We ran PBEsol on rhombohedral cadmium silicon diarsenide (CdSiAs2) (R3m) (-2.4% biaxial strain in the (0001) plane) and found that its cell parameter a is 3.998 Å, its cell parameter along the c axis is 20.58 Å, its D_calc is 5.076 g/cc, its ⟨d_NN⟩ is 2.392 Å, its smallest first-neighbour distance of arsenic is 2.278 Å and its longest As bond length in the first coordination shell is 2.633 Å. In experiments on unstrained CdSiAs2 (chalcopyrite, I-42d), the density is 5.12 g/cm³ (from lattice constants).
When tetragonal copper monochloride (CuCl) (P42/ncm) is calculated with PET-MAD-S 1.6+D3(BJ) (machine-learned potential), the ΔH_f is -0.54 eV per atom. In experiments on CuCl (F-43m), the formation enthalpy is -137.2 kJ/mol, or -0.711 eV/atom.
When trigonal ordered Sn0.125Si0.875C (P3m1) (-1.6% biaxial strain in the (0001) plane) is calculated with PBE, the strain energy per atom is 9.832 meV per atom and the average of the two in-plane principal stresses (tension taken as positive) is -8.978 GPa.
We ran PBE on rhombohedral TiBiFe2O6 (R3) (at 6 GPa) and found that its magnetic moment is 0.01 μB/atom.
We ran MACE-MPA-0 (machine-learned potential) on orthorhombic MgPbSn (Fmmm) (remark: without LO-TO splitting) and found that its top zone-centre optical mode is 242 1/cm.
We ran r²SCAN on trigonal ordered Sn0.75Si0.25 (P3m1) and found that its ΔH_f is 0.14 eV per atom.
We ran TPSS on orthorhombic MnFePtNi (Pmmm) (+3% uniaxial strain along [100]) and found that its DOS within ~0.2 eV of E_F is 1.057 states/eV per atom, its DOS spin polarization near E_F is -41.77 % and its largest local magnetic moment (spin contribution) is 3.351 μB.
We ran r²SCAN on CaTiO3 (Pm-3m) (on the lattice of PbTiO3) and found that its ⟨d_NN⟩ is 2.131 Å and its mean Ca-site bond distance (CN = 12) is 2.783 Å.
When cubic ordered Ba0.5Sr0.5ZrO3 (Fm-3m) is calculated with optB88-vdW, the ΔH_f is -3.72 eV per atom.
We ran LDA on TiO2 (P3221) (on the lattice of GeO2) and found that its computed band gap E_g is 3.46 eV. Experimentally, unstrained TiO2 (I41/amd) has a band gap of 3.4 eV.
We ran GFN1-xTB (tight binding) on hexagonal TiMoS2Se2 (P-6m2) and found that its DOS within ~0.2 eV of E_F is 0.529 states/eV per atom.
We ran PBE on orthorhombic Ni3GeSi2 (Pmm2) (+2% biaxial strain in the (001) plane) and found that its DOS within ~0.4 eV of E_F is 0.314 states/eV per atom, its strain energy per atom is 8.412 meV per atom and its average of the two in-plane principal stresses (tension taken as positive) is 5.330 GPa.
We ran CHGNet 0.3.0 (machine-learned potential) on trigonal ordered Mg0.5Zn0.5Te (P3m1) (+0.8% biaxial strain in the (0001) plane) and found that its cell volume per atom is 32.1 Å3/atom.
When tetragonal Fe6CoPt (P4/mmm) is calculated with PBEsol, the bulk modulus B is 216 GPa.
We ran PBEsol on tetragonal Rb2Hf2O5 (P4/mmm) and found that its G_Hill is 45.35 GPa, its Hill Young's modulus E_H is 117.5 GPa, its second-order elastic constant C11 is 188.2 GPa, its second-order elastic constant C12 is 135.6 GPa and its second-order elastic constant C13 is 46.92 GPa.
We ran PBEsol on Fe2MnNi (R-3m) (remark: doubtful) and found that its cell volume per atom is 10.3 Å3/atom.
We ran PBEsol on tetragonal ordered Cd0.5Zn0.5C2N2S2 (I-4) (-1.2% uniaxial strain along [001]) and found that its cell parameter a is 11.05 Å, its cell parameter along the c axis is 4.625 Å, its D_calc is 2.409 g/cc, its ⟨d_NN⟩ is 1.459 Å, its smallest first-neighbour distance of carbon is 1.175 Å and its longest C bond length in the first coordination shell is 1.175 Å. As measured, unstrained Cd0.5Zn0.5C2N2S2 (I-4) has a = 11.135, c = 4.376 Å (X-ray diffraction).
We ran PBEsol on orthorhombic MgZnSnSe4 (Ama2) and found that its ΔH_f is -0.64 eV per atom.
When monoclinic Li6S2HI (C2) (+3% biaxial strain in the (001) plane) is calculated with r2SCAN+D4, the computed min. direct gap is 4.211 eV.
When hexagonal ordered Si0.5Ge0.5 (P-6m2) is calculated with PBEsol, the cell volume per atom is 21.2 Å3/atom.
When trigonal ordered Cd0.75Mg0.25Se0.75Te0.25 (P3m1) is calculated with HSE06, the computed min. direct gap is 1.640 eV.
We ran PBEsol on cubic Nb3Au (Pm-3n) (-3% uniaxial strain along [111]) and found that its strain energy per atom is 6.796 meV per atom and its stress along the uniaxial loading direction (positive for tension) is -4.280 GPa.
When cubic ScPb2PS6 (Fm-3m) (at 4 GPa) is calculated with LAK, the DOS within ~0.2 eV of E_F is 0.304 states/eV per atom.
When orthorhombic AlBN2 (Pmc21) (+3% uniaxial strain along [100]) is calculated with PBE (remark: doubtful), the directionally averaged hole effective mass (harmonic mean) is 1.104 m_0.
We ran PBEsol on trigonal InBNP (P3m1) (-2.4% biaxial strain in the (0001) plane, other dimensions held) and found that its ⟨d_NN⟩ is 1.794 Å, its smallest first-neighbour distance of boron is 1.527 Å and its longest B bond length in the first coordination shell is 1.527 Å.
When a sheet of CdFePBr is calculated with PBE (remark: not the ground state), the magnetic moment is 0.76 μB/atom.
When monoclinic nickelous chloride (NiCl2) (C2/m) is calculated with rev-vdW-DF2 (remark: not the ground state), the magnetic moment is 0.00 μB/atom.
We ran PBEsol on PtCoSi (F-43m) and found that its ΔH_f is -0.54 eV per atom.
When trigonal RuNbP2 (P3m1) (at 6 GPa) is calculated with r²SCAN, the DOS within ~0.2 eV of E_F is 0.788 states/eV per atom and the avg. Fermi velocity v_F is 3.752 10⁵ m/s.
When TaIr3O8 (Cmmm) (-0.75% uniaxial strain along [001]) is calculated with SevenNet-l3i5 (machine-learned potential), the strain energy per atom is 0.546 meV per atom and the stress along the uniaxial loading direction (positive for tension) is -2.029 GPa.
When triclinic Co2TlF6 (P1) is calculated with PBE+U, the ΔH_f is -2.20 eV per atom.
When orthorhombic ordered Hf0.5Zr0.5VSi2 (Pmm2) (at 10 GPa) is calculated with PBEsol, the cell volume per atom is 14.4 Å3/atom.